{"compound": "CuRhTe4", "space_group": "P2_1/c", "method": "r2SCAN", "average volume per atom [Å^3/atom]": 23.6}
{"compound": "Ni2TiSn", "space_group": "Fm-3m", "method": "r²SCAN+rVV10", "average volume per atom [Å^3/atom]": 13.8, "expt.": "volume = 14.11 Å³/atom (diffraction)"}
{"compound": "RuW12Mo11O48", "space_group": "Cmmm", "method": "r²SCAN+U", "average volume per atom [Å^3/atom]": 11.7}
{"compound": "SrCd2As2", "space_group": "P-3m1", "method": "r²SCAN+rVV10", "average volume per atom [Å^3/atom]": 25.4}
{"compound": "YIrCu", "space_group": "Imma", "method": "r²SCAN+rVV10", "average volume per atom [Å^3/atom]": 16.8}
{"compound": "Ba3Ti2O7", "space_group": "Fmm2", "method": "r2SCAN", "average volume per atom [Å^3/atom]": 14.4}
{"compound": "SrBe3O4", "space_group": "P-62c", "method": "r2SCAN", "average volume per atom [Å^3/atom]": 10.2, "expt.": "volume = 10.21 Å³/atom (diffraction)"}
{"compound": "SrGaSnH", "space_group": "P3m1", "method": "r²SCAN+rVV10", "average volume per atom [Å^3/atom]": 21.7, "expt.": "volume = 22.59 Å³/atom (diffraction)"}
{"compound": "Na4AlTiSi2O8(PO4)", "space_group": "Cc", "method": "r2SCAN", "average volume per atom [Å^3/atom]": 11.3}
{"compound": "Pr5Ge3O13", "space_group": "P6_3/m", "method": "HSE06", "average volume per atom [Å^3/atom]": 14.6}
{"compound": "V9Fe3Ga4", "space_group": "Pm", "method": "r2SCAN", "average volume per atom [Å^3/atom]": 13.0}
{"compound": "CaPbSe2", "space_group": "P4/mmm", "method": "r²SCAN+rVV10", "average volume per atom [Å^3/atom]": 27.6}
{"compound": "Al24TiB7N32", "space_group": "P1", "method": "r2SCAN", "average volume per atom [Å^3/atom]": 9.7}
{"compound": "Sc3Cu4Si4", "space_group": "Immm", "method": "r2SCAN", "average volume per atom [Å^3/atom]": 14.9}
{"compound": "ordered Mg0.5Hg0.5Se", "space_group": "I-42d", "method": "r2SCAN", "average volume per atom [Å^3/atom]": 27.7}
{"compound": "ScPt2In2", "space_group": "P-3m1", "method": "r2SCAN", "average volume per atom [Å^3/atom]": 20.0}
{"compound": "Y3C", "space_group": "C2/m", "method": "r²SCAN+D4", "average volume per atom [Å^3/atom]": 25.8}
{"compound": "CuZn2AlO4", "space_group": "I-42m", "method": "r2SCAN", "average volume per atom [Å^3/atom]": 11.3}
{"compound": "BiSbS3", "space_group": "Pnma", "method": "r²SCAN+rVV10", "average volume per atom [Å^3/atom]": 25.0}
{"compound": "ordered Mg0.2Cd0.8S", "space_group": "I-4m2", "method": "r²SCAN+rVV10", "average volume per atom [Å^3/atom]": 24.5}
{"compound": "Ag3AuIr4(SO4)8", "space_group": "C2/m", "method": "HSE06", "average volume per atom [Å^3/atom]": 13.7}
{"compound": "ScIr2In", "space_group": "Fm-3m", "method": "r2SCAN", "average volume per atom [Å^3/atom]": 16.5}
{"compound": "V10BeSi2C3", "space_group": "Cmmm", "system": "spin polarisation off", "method": "r2SCAN", "average volume per atom [Å^3/atom]": 10.9}
{"compound": "germanium disulfide", "space_group": "P4_2/nmc", "method": "r²SCAN+rVV10", "average volume per atom [Å^3/atom]": 22.2, "expt.": "GeS2 (I-42d): volume = 22.88 Å³/atom (diffraction)"}
{"compound": "YZr4N4", "space_group": "C2/m", "method": "r2SCAN", "average volume per atom [Å^3/atom]": 14.0}
{"compound": "Ta2Mn3Ir", "space_group": "P6_3/mmc", "method": "r2SCAN", "average volume per atom [Å^3/atom]": 14.4}
{"compound": "Ba3CaNb2O9", "space_group": "P-3m1", "method": "r²SCAN+rVV10", "average volume per atom [Å^3/atom]": 14.6}
{"compound": "ZnHf3N2", "space_group": "P6_3/mmc", "method": "r2SCAN", "average volume per atom [Å^3/atom]": 14.2}
{"compound": "pyrochlore cadmium pyroniobate", "method": "r2SCAN", "average volume per atom [Å^3/atom]": 12.7, "expt.": "volume = 12.67 Å³/atom (diffraction)"}
{"compound": "Ti2NbPd", "space_group": "P4/mmm", "method": "r2SCAN", "average volume per atom [Å^3/atom]": 16.4}
{"compound": "Tb3Pt2In3", "space_group": "P-62m", "method": "r2SCAN", "average volume per atom [Å^3/atom]": 23.4}
{"compound": "VRh4Pt4", "space_group": "I4/mmm", "method": "r2SCAN", "average volume per atom [Å^3/atom]": 14.3}